Calculated properties

- tetragonal Sc10Zr5Ru10Ag9Si (I4): r2SCAN meta-GGA K0 136 GPa
- ZrW2O8 (C2): r2SCAN+rVV10 K0 86 GPa; vs experiment: ZrW2O8 (alpha, cubic, P213): bulk modulus = 75.5 GPa (single crystal, 300 K, pulse-echo ultrasound)
- monoclinic Sm2Zr2O5SeS (C2/m): r2SCAN meta-GGA K0 129 GPa
- monoclinic barium copper indium sulfide BaCuInS3 (Cm): r2SCAN+rVV10 K0 53 GPa